Compound & Symmetry & System & Functional & Remark & Result & measured \\
\hline
tetragonal TiCoY$_{2}$O$_{6}$ & P4/mmm, tetragonal & - & MACE-MPA-0 (machine-learned potential) & - & lowest zone-centre optic mode frequency (negative when imaginary) -148.8 cm-1 & - \\
SiGeO4 & Cmmm & - & MS2 & doubtful: it includes the strain energy of another functional's geometry & E$_{f}$ -2.1 eV atom⁻¹ & - \\
CdZn3S3Se & Pm & +0.5% biaxial strain in the (001) plane & PBEsol & - & distance from Zn to its farthest first-shell neighbor 2.463 Å; out-of-plane strain normal to (001) -0.459 % & - \\
trigonal VAsBr & P3m1, trigonal & [1$\bar{1}$00] axis strained uniaxially by +2% & LDA & - & electronic density of states near the Fermi level (within about 0.2 eV) 0.998 states/eV per atom; mean Fermi speed 2.121 10⁵ m/s; spin polarization near E$_{F}$ 13.31 %; maximum local spin moment 0.352 Bohr magnetons & - \\
rhombohedral TaLaBa$_{2}$O$_{6}$ & R$\bar{3}$, rhombohedral & biaxially strained by +3% in the (0001) plane & PET-OMAD-S (machine-learned potential) & - & volume 17 Å³/atom & - \\
tetragonal ordered PbS$_{0.4}$Se$_{0.4}$Te$_{0.2}$ & I4mm, tetragonal & - & PET-MAD-S 1.6 (machine-learned potential) & - & volume 30 Å³/atom & - \\
LiHgFeF6 & P-31c & - & PBE+U & - & maximum local spin moment 4.420 Bohr magnetons & - \\
GaIn2BN4 & Cm & - & PET-OMat-S (machine-learned potential) & - & volume 12 Å³/atom & - \\
Zr2PtNiSn2 & R3m & - & PBE & - & directionally averaged hole effective mass (harmonic mean) 0.615 m0 & - \\
tetragonal AlTlHfAs$_{2}$ & P$\bar{4}$m2, tetragonal & - & PET-OMat-S (machine-learned potential) & - & lowest zone-centre optic mode frequency (negative when imaginary) 36.94 cm-1 & - \\
trigonal Zn$_{2}$HgSTe$_{2}$ & P3m1, trigonal & - & PBEsol & - & volume 27 Å³/atom & - \\
B1 SrO & - & - & PBE & - & unit cell dimension a 5.205 Å; mass density 4.880 g/cc; nearest-neighbor distance averaged over all atoms 2.603 Å & a = 5.16 Å (powder, X-ray diffraction), density = 5.1 g/cm³ (cubic, 298 K) \\
trigonal Al$_{2}$GaP$_{3}$ & P3m1, trigonal & - & PBE+D3(BJ) & - & elastic modulus C$_{33}$ 168.9 GPa; elastic modulus C$_{44}$ 44.39 GPa & - \\
orthorhombic ZnNi$_{4}$O$_{5}$ & Immm, orthorhombic & biaxially strained by +2% in the (001) plane & PBE & - & electronic density of states near the Fermi level (within about 0.2 eV) 0.287 states/eV per atom; spin polarization near E$_{F}$ 8.00 %; maximum local spin moment 1.566 Bohr magnetons; elastic strain energy 5.562 meV atom⁻¹; mean in-plane stress (negative in compression) 4.935 GPa & - \\
Mg4SSe2Te & Pmm2 & - & PET-OMAD-S+D3(BJ) (machine-learned potential) & - & bulk modulus B$_{0}$ 48 GPa & - \\
Cd4ZnSe5 & Imm2 & - & PET-MAD-S 1.6 (machine-learned potential) & without LO-TO splitting & top zone-centre optical mode 208 cm-1 & - \\
InTe & - & two-dimensional structure, at the lattice parameters of InSe & PET-OMAD-S+D3(BJ) (machine-learned potential) & - & lowest zone-centre optic mode frequency (negative when imaginary) 25.36 cm-1 & - \\
rhombohedral Sr$_{2}$N & R$\bar{3}$m, rhombohedral & uniaxial [0001] strain of +2.4%, laterally clamped & PBEsol & - & nearest-neighbor distance averaged over all atoms 2.580 Å; smallest first-neighbour distance of strontium 2.580 Å; distance from Sr to its farthest first-shell neighbor 2.580 Å & - \\
monoclinic SnNiAg$_{2}$ & Pm, monoclinic & biaxially strained by +3.6% in the (001) plane & PBEsol & - & electronic density of states near the Fermi level (within about 0.2 eV) 0.403 states/eV per atom; elastic strain energy 19.34 meV atom⁻¹; mean in-plane stress (negative in compression) 4.694 GPa & - \\
Cd3ZnS4 & P-43m & - & PBEsol0 & - & calculated E$_{g}$ 2.9 eV & - \\
Ga2PAs & P3m1 & +4.5% biaxial strain in the (0001) plane & PBEsol & - & elastic strain energy 42.30 meV atom⁻¹; mean in-plane stress (negative in compression) 6.612 GPa & - \\
tetragonal OsTaBa$_{2}$O$_{6}$ & P4/mmm, tetragonal & - & MACE-MPA-0 (machine-learned potential) & - & bulk modulus B$_{0}$ 168 GPa & - \\
AsCl$_{3}$ & - & two-dimensional structure & HSE06 & - & ionisation energy 7.9 eV & - \\
monoclinic Ga$_{6}$WZr & C2/m, monoclinic & - & MACE-MPA-0 (machine-learned potential) & - & volume 16 Å³/atom & - \\
tetragonal NiKF$_{3}$ & P4/mmm, tetragonal & at a pressure of 1.5 GPa & HSE06 & - & maximum local spin moment 1.798 Bohr magnetons & NiKF3 (perovskite, Pm-3m) at ambient pressure: ordered moment = 2.2 μB (for Ni) \\
rhombohedral CoPtSe$_{2}$ & R$\bar{3}$m, rhombohedral & - & PBE & - & mass density 9.318 g/cc; nearest-neighbor distance averaged over all atoms 2.361 Å; unit cell dimension a 3.386 Å; cell length c 22.19 Å; mean bond length between the Se site and its 4 nearest neighbours 2.361 Å & - \\
cubic ordered Ba$_{0.5}$Sr$_{0.5}$TiO$_{3}$ & Fm$\bar{3}$m, cubic & biaxially strained by +3% in the (001) plane & WC & - & volume 13 Å³/atom & - \\
trigonal AlSc$_{2}$N$_{3}$ & P$\bar{3}$m1, trigonal & - & PW91 & - & G$_{H}$ 145.4 GPa; isotropic Young's modulus in the Voigt–Reuss–Hill (VRH) scheme 352.7 GPa; elastic modulus C$_{11}$ 420.1 GPa; elastic modulus C$_{12}$ 110.9 GPa; elastic modulus C$_{13}$ 81.41 GPa & - \\
orthorhombic NbLi$_{3}$O$_{4}$ & Pnma, orthorhombic & - & PET-OMat-S+D3(BJ) (machine-learned potential) & - & G$_{H}$ 25.52 GPa; isotropic Young's modulus in the Voigt–Reuss–Hill (VRH) scheme 66.65 GPa; ν$_{H}$ 0.306; speed of sound (longitudinal, polycrystalline) 5.322 km/s; transverse elastic wave velocity in the polycrystal 2.816 km/s; elastic Debye temperature θ$_{D}$ 415.6 K & - \\
tetragonal Ti$_{2}$SrGeO$_{6}$ & P4/mmm, tetragonal & at a pressure of 6 GPa & B3LYP & - & calculated minimum direct band gap 3.974 eV & - \\
trigonal PbCa$_{2}$H$_{6}$ & P$\bar{3}$m1, trigonal & - & PBE & doubtful & electronic density of states near the Fermi level (within about 0.2 eV) 0.054 states/eV per atom & - \\
trigonal Al$_{2}$ZnSiO$_{6}$ & P$\bar{3}$m1, trigonal & at a pressure of 4.5 GPa & MACE-MPA-0+D3(BJ) (machine-learned potential) & - & volume 10 Å³/atom & - \\